First-principles data

[HSE06] AuInSe₂ in Fdd2: theoretical Eg^dir = 2.32 eV, theoretical Eg (with SOC) = 2.00 eV
[HSE06] Cd₆MnO₈ in Fm3̄m: theoretical Eg^dir = 1.70 eV
[r²SCAN] Sr₂FeO₃ in Immm: theoretical Eg^dir = 1.31 eV
[HSE06] GeTe in Pnma: theoretical Eg^dir = 0.81 eV, theoretical Eg (with SOC) = 0.58 eV [observed: GeTe (R3m): optical gap = 0.8 eV (crystalline, approximate absorption edge, probably Burstein-shifted above the true gap)]
[HSE06+D3] tetradymite Bi₁₄Te₁₃S₈: theoretical Eg^dir = 0.59 eV, theoretical Eg (with SOC) = 0.36 eV, crystallographic density Dx = 7.76 g/cm3, ΔE vs. competing phases = 24 meV/atom
[r²SCAN] Sr₂CaWO₆ in P2₁/c: theoretical Eg^dir = 3.63 eV [observed: band gap = 3.51 eV (double perovskite, powder, optical gap quoted from earlier work)]
[HSE06] AlOF in Pnma: theoretical Eg^dir = 7.30 eV, crystallographic density Dx = 3.40 g/cm3, ΔE vs. competing phases = 76 meV/atom
[HSE06] La₃TiO₆ in Cmc2₁: theoretical Eg^dir = 1.65 eV, crystallographic density Dx = 5.81 g/cm3, ΔE vs. competing phases = 68 meV/atom
[HSE06] SiTe in Cmc2₁: theoretical Eg^dir = 1.07 eV, theoretical Eg (with SOC) = 0.88 eV [observed: SiTe (amorphous): optical gap = 1.24 eV (mobility edge to mobility edge transition, pump-probe reflectivity)]
[HSE06] Cs2ZrO3 in Cmcm: theoretical Eg^dir = 5.40 eV, theoretical Eg (with SOC) = 5.39 eV
[HSE06] CaGa₂O₄ in P2₁/c: theoretical Eg^dir = 4.87 eV, crystallographic density Dx = 4.32 g/cm3, ΔE vs. competing phases = 3 meV/atom
[r2SCANh] Lu₆ZnIn₅O₁₈ in Cm: theoretical Eg^dir = 0.96 eV, crystallographic density Dx = 8.28 g/cm3, ΔE vs. competing phases = 60 meV/atom